Computed values

compound	space group	system	method	remark	volume [Å³/atom]	lab value
NaSrSb	P6_3/mmc	under uniaxial strain of +0.5% in the [1-100] direction	DFT-LDA	-	30.0	-
carbon dioxide	Cmce	under 1 GPa pressure	r2SCAN+rVV10	-	12.6	CO2 (Pa-3) at ambient pressure: volume = 14.82 Å³/atom (150 K, diffraction)
TiMoNiCo5	Pmm2	-	r2SCAN meta-GGA	doubtful	11.6	-
Mg2SnO3	P2/m	-	r2SCAN meta-GGA	-	12.2	-